First-principles data

* Nb5WC3N3 (space group P3m1): PET-OMAD-S (machine-learned potential) bulk modulus 294 GPa
* AgLi<sub>2</sub>F<sub>3</sub> (space group P-3m1): HSE heat of formation -2.38 eV/atom
* CoIr<sub>2</sub>Ti<sub>4</sub> (space group R-3m): DFT-LDA (remark: doubtful: it includes the strain energy of another functional's geometry) heat of formation -0.56 eV/atom
* Al<sub>3</sub>NiCo (space group Imm2): GGA-PBEsol density of states within about 0.2 eV of the Fermi energy 0.603 states/eV per atom
* C<sub>20</sub>H<sub>16</sub> (space group P-1), at 4.5 GPa: HSE06+D3 lattice constant a 7.097 Å, lattice parameter b 7.224 Å, c 11.58 Å, D<sub>calc</sub> 1.561 g cm⁻³, mean NN distance 1.138 Å, shortest center-to-vertex distance in the C coordination polyhedron 1.062 Å [measured: C20H16 (P-1): a = 7.632, b = 7.818, c = 12.445 Å (single crystal, 143 K, single-crystal X-ray diffraction, on the paper's own axes)]
* LuSbO<sub>4</sub> (space group I4<sub>1</sub>/amd): MS-PBEl atomic volume 14.5 Å³ per atom
* NiBa<sub>2</sub>Ge<sub>2</sub>O<sub>7</sub> (space group P-42<sub>1</sub>m): HSE magnetic moment 0.17 μB per atom
* scheelite-type ReRbO<sub>4</sub>, biaxially strained by +1% in the (100) plane: GW (G0W0 from PBE) calculated E<sub>g</sub> 7.23 eV